| Crystal | Symmetry | Case | Method | Remark | Result | experiment |
|---|---|---|---|---|---|---|
| YIn2N3 | P-3m1 | - | LDA (VWN)+SOC | - | calculated band gap 0.7 eV | - |
| Ga5AlN6 | R3 | +1.6% uniaxial strain along [0001] | DFT-PBE | - | lattice constant a 5.532 Å; lattice constant c 15.88 Å; density 5.440 g/cm³; mean distance to the nearest neighbour 1.945 Å; shortest distance from Al to its first shell of neighbours 1.910 Å; longest distance from Al to its first shell of neighbours 1.935 Å | - |
| LaBiFe2O6 | R3 | -4.5% biaxial strain in the (11-20) plane | PET-OMat-S+D3(BJ) (machine-learned potential) | - | volume 12 Å³/atom | - |
| MoW₂N₃ | #38 | (010) biaxial strain, ε = +3% | BLYP | - | density of states within about 0.2 eV of the Fermi level 0.635 states/eV per atom; energy relative to the unstrained cell 38.23 meV/atom; mean in-plane stress, positive in tension 17.69 GPa | - |
| Sn3Si2GeO12 | P2 | - | DFT-r2SCAN | - | volume 14 Å³/atom | - |
| Mg2Hg3Zn3S8 | P3m1 | - | HSE06@PBE | - | calculated band gap 1.3 eV | - |
| ordered Ga₀.₃₇₅Al₀.₆₂₅As | #156 | (11-20) biaxial strain, ε = -2.4% | DFT-r2SCAN | - | strain normal to the (11-20) plane 1.605 % | - |
| WCo3 | Pm-3m | - | PET-OMat-S (machine-learned potential) | - | longitudinal speed of sound in a polycrystal 5.741 km/s; transverse speed of sound in a polycrystal 3.150 km/s; elastic Debye temperature 462.2 K | - |
| anatase hafnium(IV) oxide | - | - | MACE-MPA-0 (machine-learned potential) | - | volume 14 Å³/atom | HfO2 (P21/c): volume = 11.53 Å³/atom (diffraction) |
| ZnPbSe₂ | #166 | (0001) biaxial strain, ε_∥ = -3.6%, ε_⊥ = 0 | SevenNet-l3i5 (machine-learned potential) | without LO-TO splitting | highest zone-center phonon 166 cm-1 | - |
| AlGaIn₂Sb₄ | #25 | - | SevenNet-l3i5 (machine-learned potential) | without LO-TO splitting | highest zone-center phonon 263 cm-1 | - |
| rhombohedral Sb | R-3m | - | SevenNet-l3i5 (machine-learned potential) | without LO-TO splitting | highest zone-center phonon 150 cm-1 | highest zone-centre phonon = 149.2 cm⁻¹ (rhombohedral beta-phase (grey arsenic type), Raman spectroscopy) |